Calculations on SnGe5Se2Te4 [No. 8] ([001] axis strained uniaxially by +2%) with DFT (PBE) yield a volume of 27.9 Å³/atom.
Calculations on face-centered cubic Rh with PET-OMat-S (machine-learned potential) yield a volume of 14.0 Å³/atom. Experiment gives Rh (Fm-3m) a volume of 13.75 Å³/atom (diffraction).
Calculations on Ga2AlN3 [No. 156] with PW91 yield a volume of 11.5 Å³/atom.
With r2SCAN meta-GGA, we obtain for Mg2Pt [No. 180] ((10-10) plane strained biaxially by -1%) a volume of 18.4 Å³/atom.
Calculations on InGaTe2 [No. 123] with DFT (PBEsol) yield a volume of 27.0 Å³/atom.
Calculations on AlSc4InN6 [No. 12] with r2SCAN meta-GGA yield a volume of 11.2 Å³/atom.
With PET-OMAD-S (machine-learned potential), we obtain for In2GaAlN4 [No. 6] a volume of 13.0 Å³/atom.
Calculations on ZrWO5 [No. 31] with DFT (PBE) yield a volume of 14.7 Å³/atom.
Calculations on Li2TaAsO6 [No. 148] with MACE-MPA-0+D3(BJ) (machine-learned potential) yield a volume of 9.8 Å³/atom.
With MACE-MPA-0 (machine-learned potential), we obtain for GeBi2Te4 [I-4m2] (at 2 GPa) a volume of 32.4 Å³/atom. Experimentally, GeBi2Te4 (R-3m) at ambient pressure has a volume of 29.61 Å³/atom (diffraction).
Calculations on LaGa2 [No. 191] with PET-OMat-S (machine-learned potential) yield a volume of 24.1 Å³/atom. In experiments on it, the volume is 23.72 Å³/atom (293 K, diffraction).
With MACE-MPA-0 (machine-learned potential), we obtain for TaAs [P63/mmc] a volume of 17.2 Å³/atom.
Calculations on TiSiO4 [No. 216] with DFT (PBE) yield a volume of 20.9 Å³/atom.
With DFT (PBE), we obtain for AgLiTaNbO6 [No. 146] a volume of 12.0 Å³/atom.
Calculations on α-Mg3Bi2 with DFT-LDA yield a volume of 27.1 Å³/atom.
With DFT (PBEsol), we obtain for CdHgSe2 [No. 160] a volume of 28.6 Å³/atom.